formula & space group & case & experiment & theory & result \\
\hline
Ti₂NiAl₃ & P6₃/mmc, no. 194 & - & - & PBE & a-axis length 5.134 angstrom; c-axis length 7.843 angstrom \\
ZrTaC2 & Pmm2 & - & - & PBEsol & a-axis length 3.217 angstrom; b-axis length 4.537 angstrom; c-axis length 9.667 angstrom; ρ 10.46 g cm⁻³; mean nearest-neighbor separation 2.250 angstrom; shortest C–neighbor distance in the first coordination shell 2.228 angstrom \\
Mg₂STe & P3m1, no. 156 & at a pressure of 1.5 GPa & - & PBE & a-axis length 4.268 angstrom; c-axis length 6.936 angstrom; ρ 3.161 g cm⁻³; mean nearest-neighbor separation 2.528 angstrom; mean distance d_avg of the 4 nearest atoms from the Mg site 2.619 angstrom \\
Ca4Co4GeSi2 & Cmcm & - & - & PBE & a-axis length 4.040 angstrom; b-axis length 10.66 angstrom; c-axis length 19.57 angstrom \\
HfZr₂S₃Se₃ & P3m1, no. 156 & [112̄0] axis strained uniaxially by -1.5% & - & r²SCAN+D3(BJ) & a-axis length 3.706 angstrom; c-axis length 18.09 angstrom; ρ 5.404 g cm⁻³; mean nearest-neighbor separation 2.587 angstrom; shortest Zr–neighbor distance in the first coordination shell 2.549 angstrom; longest Zr–X distance (X = first-shell neighbor) 2.695 angstrom \\
KGeAsCl₂ & P6̄m2, no. 187 & - & - & PBE & a-axis length 4.447 angstrom; c-axis length 8.843 angstrom; ρ 2.824 g cm⁻³; mean nearest-neighbor separation 2.696 angstrom; shortest As–neighbor distance in the first coordination shell 2.567 angstrom; longest As–X distance (X = first-shell neighbor) 2.567 angstrom \\
Cu₂TlTe₂ & I4/mmm, no. 139 & at a pressure of 2 GPa & Cu2TlTe2 (I4/mmm) at ambient pressure: c = 15.21 Å (single crystal, single-crystal X-ray diffraction) & PBE & a-axis length 3.960 angstrom; c-axis length 15.33 angstrom; ρ 8.107 g cm⁻³; mean nearest-neighbor separation 2.800 angstrom; shortest Tl–neighbor distance in the first coordination shell 3.506 angstrom; longest Tl–X distance (X = first-shell neighbor) 4.314 angstrom \\
Ir₂Cu & I4/mcm, no. 140 & +2% isotropic strain within the (001) plane & - & PBEsol & a-axis length 6.239 angstrom; c-axis length 4.237 angstrom; ρ 18.04 g cm⁻³; mean nearest-neighbor separation 2.397 angstrom; shortest Ir–neighbor distance in the first coordination shell 2.537 angstrom; longest Ir–X distance (X = first-shell neighbor) 2.829 angstrom \\
ScInN₂ & Pmm2, no. 25 & - & - & PBEsol & a-axis length 3.238 angstrom; b-axis length 4.586 angstrom; c-axis length 9.624 angstrom; ρ 6.547 g cm⁻³; mean nearest-neighbor separation 2.251 angstrom \\
AlBNSb & Cm, no. 8 & - & - & r2SCAN & a-axis length 16.79 angstrom; b-axis length 3.120 angstrom; c-axis length 4.852 angstrom; ρ 4.561 g cm⁻³; mean nearest-neighbor separation 1.866 angstrom; lattice angle β of the conventional cell 95.85 deg \\
YSc₂N₃ & I4/mmm, no. 139 & - & - & PBE & a-axis length 3.308 angstrom; c-axis length 13.93 angstrom; ρ 4.811 g cm⁻³; mean nearest-neighbor separation 2.233 angstrom \\
alpha-lithium aluminate & R3̄m, no. 166 & +0.75% isotropic strain within the (0001) plane & unstrained LiAlO2 (α, R-3m): a = 2.799, c = 14.18 Å, density = 3.4 g/cm³ (theoretical density) & PBEsol & a-axis length 2.824 angstrom; c-axis length 14.16 angstrom; ρ 3.357 g cm⁻³; mean nearest-neighbor separation 1.970 angstrom; shortest O–neighbor distance in the first coordination shell 1.923 angstrom; longest O–X distance (X = first-shell neighbor) 2.111 angstrom \\
KSrFe4As4 & C2/m & -0.5% uniaxial strain along [001] & - & PBEsol & a-axis length 12.89 angstrom; b-axis length 3.846 angstrom; c-axis length 7.631 angstrom; ρ 5.972 g cm⁻³; mean nearest-neighbor separation 2.483 angstrom; shortest K–neighbor distance in the first coordination shell 3.257 angstrom \\
cesium cobalt trichloride & P6₃/mmc, no. 194 & at a pressure of 1 GPa & CsCoCl3 (hexagonal, CsNiCl3 type, P63/mmc) at ambient pressure: a = 7.19, c = 6.03 Å & PBE & a-axis length 7.226 angstrom; c-axis length 5.869 angstrom; ρ 3.732 g cm⁻³; mean nearest-neighbor separation 2.664 angstrom; mean distance d_avg of the 6 nearest atoms from the Co site 2.426 angstrom \\
SnSi2O6 & C222 & - & - & PBE & a-axis length 5.235 angstrom; b-axis length 9.613 angstrom; c-axis length 5.909 angstrom; ρ 3.025 g cm⁻³; mean nearest-neighbor separation 1.660 angstrom \\
Mo₂SeTe₃ & P3m1, no. 156 & - & - & rev-vdW-DF2 & a-axis length 3.476 angstrom; c-axis length 13.79 angstrom; ρ 7.524 g cm⁻³; mean nearest-neighbor separation 2.672 angstrom \\
K4MgNi3F12 & Im-3m & - & - & PBE+U & a-axis length 8.119 angstrom \\
Heusler AuCuZn₂ & - & - & a = 6.112 Å (Cu2MnAl type) & PBE & a-axis length 6.163 angstrom; ρ 11.10 g cm⁻³; mean nearest-neighbor separation 2.669 angstrom; shortest Au–neighbor distance in the first coordination shell 2.669 angstrom; longest Au–X distance (X = first-shell neighbor) 2.669 angstrom \\
GeSi₄C₅ & Cm, no. 8 & +1.5% isotropic strain within the (100) plane & - & r2SCAN & a-axis length 16.44 angstrom; b-axis length 3.122 angstrom; c-axis length 4.536 angstrom; ρ 3.635 g cm⁻³; mean nearest-neighbor separation 1.827 angstrom; shortest Ge–neighbor distance in the first coordination shell 1.961 angstrom \\
HfNb₅N₆ & P6̄m2, no. 187 & [112̄0] axis strained uniaxially by +1.2% & - & PBEsol & a-axis length 2.980 angstrom; c-axis length 16.46 angstrom; ρ 9.464 g cm⁻³; mean nearest-neighbor separation 2.190 angstrom; shortest Nb–neighbor distance in the first coordination shell 2.173 angstrom; longest Nb–X distance (X = first-shell neighbor) 2.213 angstrom \\
GeSiN₂O & P2₁, no. 4 & -2% isotropic strain within the (100) plane & - & PBE & a-axis length 5.448 angstrom; b-axis length 4.926 angstrom; c-axis length 5.320 angstrom; ρ 3.754 g cm⁻³; mean nearest-neighbor separation 1.701 angstrom; shortest O–neighbor distance in the first coordination shell 1.639 angstrom \\
Pt₃NiGe₂Si₂ & Pm, no. 6 & [001] axis strained uniaxially by -2.4% & - & PBEsol & a-axis length 5.563 angstrom; b-axis length 7.254 angstrom; c-axis length 5.847 angstrom; ρ 11.90 g cm⁻³; mean nearest-neighbor separation 2.396 angstrom; shortest Si–neighbor distance in the first coordination shell 2.344 angstrom \\
In2GaSe3 & - & sheet, -0.5% uniaxial strain along a shortest lattice vector & - & PBEsol & a-axis length 3.889 angstrom; b-axis length 20.39 angstrom; mean nearest-neighbor separation 2.549 angstrom; thickness between the outermost atoms 5.527 angstrom; shortest Ga–neighbor distance in the first coordination shell 2.457 angstrom; longest Ga–X distance (X = first-shell neighbor) 2.489 angstrom \\
Ba₂ZrSnO₆ & Fm3̄m, no. 225 & at a pressure of 6 GPa & - & r2SCAN & a-axis length 8.243 angstrom; ρ 6.886 g cm⁻³; mean nearest-neighbor separation 2.224 angstrom; mean distance d_avg of the 6 nearest atoms from the Zr site 2.072 angstrom \\